## Hf₂SnN MAX phase
PBEsol results
volume: 16.3 Å³/atom

## InGaSbAs (Cc)
BEEF-vdW results
volume: 30.3 Å³/atom

## Nb2Rh2BiSb (P-4m2)
r²SCAN-L results
remark: doubtful
volume: 20.5 Å³/atom

## AlIn₃P₃As (Pm)
PBEsol results
volume: 24.7 Å³/atom

## Ba2SrInO (P4/mmm)
r2SCAN results
volume: 31.7 Å³/atom

## ThSi2-type YSi₂ (I4₁/amd)
PBEsol+U results
volume: 18.7 Å³/atom
expt.: YSi2 (P6/mmm): volume 17.71 Å³/atom (diffraction)

## GaBNP (P3m1), external pressure of 8 GPa
PBEsol results
volume: 11.2 Å³/atom

## LiSb₃O₄Cl₂ (Amm2), biaxial ε_∥ = +3%, (100) plane
PBEsol results
volume: 17.0 Å³/atom